Simulation summary

1. L10 NiPd: revTPSS DOS within ~0.4 eV of EF 1.355 states/eV per atom, spin polarization near the Fermi level -61.75 %, max. atomic spin moment ms 0.818 μB
2. In₄As₂NSb in Pm: PBEsol+D3(BJ) (remark: doubtful: it includes the strain energy of another functional's geometry) formation energy 0.07 eV/atom
3. Pb₃ZrTi₂O₉ in Pmm2, N_O (site 3 of 6), site fraction 1/18: DFT (LDA) (remark: doubtful) cell spin magnetic moment 0.935 μB, max. atomic spin moment ms 0.401 μB
4. Cd₄Mg₂S₃Se₃ in P-3m1, I_S (next to 6 Mg), site fraction 1/9: PBE+D2 (remark: doubtful: it includes the strain energy of another functional's geometry) substitution energy E_sub 0.55 eV
5. NaO3Cl in P21/m, (001) surface, 18.7 Å film: vdW-DF-C09 CBM depth below vacuum 2.03 eV
6. PbSnTe₂, (110)-oriented film, approx. thickness: 10 Å, orientation: {100} (parent cubic basis): DFT (r2SCAN) CBM depth below vacuum 3.71 eV
7. ZrSSe in P3m1, neutral v_Se, calculated in a cell of 27 atoms: rev-vdW-DF2 average outward movement of the atoms coordinating the defect site 0.305 Å, largest host-atom relaxation distance 0.305 Å
8. In2Ga3N2As3 in Imm2, (100) surface, 5.8 Å film: DFT (LDA) (remark: doubtful: it includes the strain energy of another functional's geometry) surface formation energy 0.88 J m⁻²
9. CdB₄Sn in Pmmm, neutral Nᵢ, calculated in a cell of 24 atoms: DFT-PBEsol DOS within ~0.4 eV of EF 0.217 states/eV per atom
10. PtGe₂ in Pnnm, (100) facet, film 11.5 angstroms in thickness: DFT-PBEsol mean distance to the closest neighbouring atom 2.455 Å, distance between the top and bottom atomic planes of the slab 10.58 Å, closest atom–atom distance 2.442 Å
11. AgNaBr₂ in R-3m, Se_Br, site fraction 1/14: SevenNet-l3i5+D3(BJ) (machine-learned potential) substitution energy E_sub 1.76 eV
12. HfZr2Se6 in C2/m: PBE+D3(BJ) average spacing between adjacent layers 6.051 Å
13. rhombohedral LaAlO₃, (11-20) facet, film 8.1 angstroms in thickness: PET-MAD-S 1.6 (machine-learned potential) surface formation energy 1.59 J m⁻²
14. Mg₃Zn₃GaAl₃O₁₂ in Cm: DFT-PBE V/N 11.0 Å^3/atom
15. ZnCdTi₂O₆ in R3: DFT-PBE V/N 11.5 Å^3/atom
16. GeSi₂C₂Sn in P3m1, N_C (next to 4 Si), site fraction 1/8: DFT (r2SCAN) DOS within ~0.4 eV of EF 0.097 states/eV per atom
17. monoclinic RbTaO3 in C2/m: DFT (LDA) (remark: doubtful: it includes the strain energy of another functional's geometry) formation energy -3.03 eV/atom
18. YBa₂Cu₃O₇ in Pmmm, Cl_O (site 3 of 4), 14.3% Cl substitution: SCAN (remark: doubtful) DOS within ~0.4 eV of EF 0.321 states/eV per atom
19. Mn₂FeNi in P4/mmm: MACE-MPA-0 (machine-learned potential) formation energy 0.03 eV/atom
20. β-Ge3N4 in P63/m, (0001) surface, 6.2 Å film: DFT (LDA) ionisation energy 6.36 eV
21. ZrTiO₄ in Pc, (010) facet, film 14.9 angstroms in thickness: DFT (LDA) (remark: doubtful: it includes the strain energy of another functional's geometry) surface formation energy 1.55 J m⁻²
22. Ba₃Cd₂Sb₄ in C2/m: SevenNet-0 (machine-learned potential) formation energy -0.82 eV/atom
23. BaCaNb₂O₆ in P4mm: DFT (LDA) calculated energy gap 0.00 eV
24. γ-GaSe in R3m, atomically thin sheet, 3 ML: HSE06@PBE calculated energy gap 1.92 eV; vs measured: GaSe (R3m): band gap = 2.3 eV (film, doped, 3 layers, 77 K, Scanning tunnelling spectroscopy)